Simulation summary

diamond cubic elemental silicon in No. 227; SCC-DFTB (tight binding); V/N 20 Å^3/atom [measured: volume = 20.02 Å³/atom (298 K, diffraction)]